Calculated properties

MoNi9As2 (molybdenum nickel arsenide) [P4/mmm, No. 123] | PBEsol | ΔHf: -0.14 eV atom⁻¹
ordered Ga0.6Al0.4P0.8As0.2 [R3m, No. 160], under biaxial strain of +1.5% in the (0001) plane, other dimensions fixed | HSE06 | calculated VBM–CBM gap: 2.05 eV
intermetallic Mn2RuGa [P4/mmm, No. 123] | PBEsol (remark: not the ground state) | ΔHf: -0.03 eV atom⁻¹
NbTiW4CN5 [Pm] | MACE-MPA-0 (machine-learned potential) | bulk modulus: 361 GPa
Sc3AsSeS [Imm2, No. 44] | PBEsol | ΔHf: -1.73 eV atom⁻¹
Ca2MgTe3 [Immm] | PET-OMAD-S (machine-learned potential) | ΔHf: -1.37 eV atom⁻¹
Si2GeC3 [Cm], Cm order with 36% unlike pairs | HSE06 | calculated VBM–CBM gap: 2.72 eV
Ca2MgSi2S7 [P-421m] | DD-PBE0 | optical absorption threshold at 10 per micron: 5.481 eV | reflectance R at λ = 589 nm: 12.77 % | index of refraction at 589 nm: 2.112 | imaginary refractive index (589 nm): 0.000 | index of refraction at 193 nm: 3.086 | imaginary refractive index (193 nm): 0.800
intermetallic Au5Zn [P-62m, No. 189], under uniaxial strain of -0.5% in the [0001] direction | TM | calculated VBM–CBM gap: 0.00 eV
Ge3Sn4C3 [R3m, No. 160], at 5 GPa | CHGNet 0.3.0 (machine-learned potential) | volume: 18.4 Å3/atom
ordered TaGa0.75Al0.25 [Pmm2, No. 25] | PBEsol | ΔHf: -0.23 eV atom⁻¹
intermetallic Co4ZnIn3 [P4/mmm, No. 123] | PET-OMat-S (machine-learned potential) | elastic constant C44: 81.81 GPa | Poisson's ratio (Hill): 0.312 | aggregate compressional wave velocity VP: 4.698 km s⁻¹ | transverse acoustic velocity vT in polycrystalline form: 2.454 km s⁻¹ | θD from elastic constants: 336.1 K
Na2MnTeO6 [R3, No. 146], FM ordering | TM | directional harmonic mean hole mass ⟨1/mh*⟩⁻¹: 5.058 m_0 | largest local magnetic moment (spin contribution): 2.707 Bohr magnetons
ScAlBr6 (scandium aluminum bromide) [Fm-3m, No. 225] | PBEsol+SOC | calculated Eg^dir: 1.474 eV
V6NiP (vanadium nickel phosphide) [Pm-3, No. 200] | HISS | calculated VBM–CBM gap: 0.00 eV
Ca6In2O (calcium indium oxide) [Fm-3m, No. 225], -1% equibiaxial strain in (110) | HSE06 | volume: 27.5 Å3/atom
CsGeSbI6 [P-31c, No. 163] | HSE06 | calculated VBM–CBM gap: 3.05 eV
MnNiGe4 (manganese nickel germanide) [P4/mmm, No. 123] | PBEsol | DOS within ~0.2 eV of EF: 0.566 states/eV per atom | spin polarization near EF: -27.79 % | largest local magnetic moment (spin contribution): 0.442 Bohr magnetons
ordered Ga0.625Al0.375As [R3m, No. 160], R3m site ordering, fraction of unlike pairs = 25% | r2SCAN | E_rel (reference: R3m ordering, 38% unlike pairs): -0.662 meV per atom
ordered InBr0.8I0.2 [C2/m, No. 12] | PBEsol (remark: doubtful) | electron effective mass: 0.22 m_0
W2Co3NiSi6 (tungsten cobalt nickel silicide) [R3m, No. 160] | PBEsol | calculated VBM–CBM gap: 0.00 eV
Gd3S2F4 [I4/mmm, No. 139], under uniaxial strain of -3% in the [001] direction | HSE06 | net spin moment: 2.34 Bohr magnetons per atom
CuHg2GaSe3S [Cm, No. 8], Cm site ordering, fraction of unlike pairs = 50% | PBEsol | E_rel (reference: Cm ordering, 67% unlike pairs): -6.286 meV per atom
monoclinic benzene (C6H6), +3% equibiaxial strain in (001) | r2SCAN+D3(BJ)-ATM | electron effective mass: 1.44 m_0
intermetallic Ru2NiCuAl2 [P4mm, No. 99], under uniaxial strain of -1% in the [100] direction | r2SCAN | length of lattice vector c: 17.30 Å | theoretical density: 8.343 g cm⁻³ | average nearest-neighbor distance ⟨dNN⟩: 2.523 Å | shortest Ni nearest-neighbour distance: 2.463 Å | first-shell Ni bond distance (max.): 2.972 Å | average Poisson strain: 0.383 %
CsBe4As3 (cesium beryllium arsenide) [P4/mmm, No. 123], under uniaxial strain of +3% in the [001] direction | HSE06 | volume: 19.1 Å3/atom
BaCaAsH [P63mc, No. 186], same cell size and shape as BaCaPH | r2SCAN | elastic constant C33: 38.90 GPa | elastic constant C44: 24.29 GPa | Poisson's ratio (Hill): 0.307 | aggregate compressional wave velocity VP: 4.021 km s⁻¹ | transverse acoustic velocity vT in polycrystalline form: 2.121 km s⁻¹ | θD from elastic constants: 235.7 K
KNa4Cl5 [Immm] | PET-OMat-S (machine-learned potential) | ΔHf: -1.97 eV atom⁻¹
CO2 [Pbcn], at 4.5 GPa | r2SCAN+D3(BJ) | electron effective mass: 0.82 m_0
Fr2HfH6 (francium hafnium hydride) [P-3m1, No. 164] | HSE06 | theoretical density: 5.465 g cm⁻³ | average nearest-neighbor distance ⟨dNN⟩: 2.262 Å | a: 6.550 Å | length of lattice vector c: 5.157 Å | average distance from the H site to its first coordination shell: 1.960 Å
CsRb2Au3Sb2 (cesium rubidium gold antimonide) [R-3m, No. 166] | HSE06 | calculated VBM–CBM gap: 1.68 eV
half-Heusler LuNiSb [F-43m, No. 216] | SevenNet-0 (machine-learned potential) | volume: 20.5 Å3/atom [experimental value: volume 20.04 Å³/atom (diffraction)]